First-principles data

Au3Pd (No. 25)
functional: PET-OMat-S (machine-learned potential)
E_f: -0.1 eV atom⁻¹
experimental value: Au3Pd (alloy, Fm-3m): formation enthalpy = -32 kJ/mol (298 K, direct reaction calorimetry)

MoTaTiW (No. 99)
functional: SCAN+rVV10
E_f: -0.1 eV atom⁻¹

Al3NbZn2 (No. 123)
functional: HSE06 hybrid DFT
remark: doubtful: it includes the strain energy of another functional's geometry
E_f: -0.1 eV atom⁻¹

Ti2Mo (I4/mmm)
functional: PET-OMat-S (machine-learned potential)
E_f: -0.1 eV atom⁻¹